Computed values

We ran HSE06 on Ti₂VB₂ [P4/mbm, #127] (remark: without LO-TO splitting) and found that its top zone-centre optical mode is 703 cm⁻¹.

When KYS₂ [R-3m, #166] (+2% biaxial strain parallel to (11-20)) is calculated with DD-r2SCANH, the theoretical energy band gap is 4.12 eV. In the lab, KYS2 (R-3m) shows a band gap of 4.01 eV (doped, band edge in photoluminescence excitation).